| Crystal | Space group | Theory | Remark | Result | experiment |
|---|---|---|---|---|---|
| Li1 Lu1 S2 | I41/amd | r2SCAN+rVV10 | - | calculated Eg^dir 2.28 eV | - |
| Mn5 Rb2 Te6 | Cm | GGA-PBE | - | calculated Eg^dir 0.44 eV | - |
| Ba1 O6 Sr2 U1 | Pc | r²SCAN | - | K0 99 GPa | - |
| Cl1 H3 O1 | R3m | GGA-PBE | - | magnetization M 0.0 μB per atom | - |
| TaIr3B2 | P6/mmm | GGA-PBE | - | formation energy -0.2 eV atom⁻¹ | - |
| marcasite-type ruthenium diphosphide | Pnnm | HSE | - | calculated Eg^dir 1.81 eV; density 6.33 g/cm³; energy above the convex hull of competing phases -86 meV per atom | density 6.256 g/cm³ (loellingite, 298 K) |
| wolframite-type NiMoO4 | P2/c | a Pourbaix diagram (r2SCAN+U, with tabulated energies of ions and oxides) | - | maximum percentage of non-O, non-H atoms lost to dissolution or gas evolution at pH 0 from 1.23 to 1.8 V 100 %; Pilling–Bedworth ratio for the O-containing solids formed at the material's least stable point from 1.23 to 1.8 V at pH 0 0.0; largest thermodynamic driving force for aqueous decomposition at pH 0 over the 1.23 to 1.8 V potential window 0.14 eV atom⁻¹ | - |
| Cl6 Li3 Y1 | R3 | r2SCAN+rVV10 | - | mean atomic volume 21 Å³/atom | - |
| C4 Co1 Sc3 | Immm | r²SCAN | - | mean atomic volume 11 Å³/atom | volume 11.11 Å³/atom (293 K, diffraction) |
| NaMnSb | P4/nmm | r2SCAN+rVV10 | - | calculated band gap 0.8 eV | - |
| Bi1 Cl3 S3 Y2 | Pmmn | r2SCAN+D4 | - | magnetization M 0.0 μB per atom | - |
| Fe1 Mn2 O6 Ru1 | R3 | r2SCAN+U | the magnetic order is undecided | site magnetic moment (max.) 4.08 μB; magnetization 0.22 T; ferromagnetic stabilization energy relative to the lowest competing magnetic order -14 meV per magnetic atom | - |
| Ho3 N1 Se3 | C2/c | G0W0 from r2SCAN | 4f levels left out | G0W0-corrected r2SCAN minimum direct band gap 2.92 eV; ΔEg (direct minus fundamental, G0W0 from r²SCAN) 0.00 eV | - |
| CaCl2-type calcium bromide | Pnnm | r2SCAN+rVV10 | - | calculated band gap 5.1 eV | - |
| Cr1 Ge1 Zr1 | Pnma | r²SCAN | - | formation energy -0.6 eV atom⁻¹ | - |
| Cr1 P1 Ta1 | P-62m | r²SCAN | - | mean atomic volume 13 Å³/atom | - |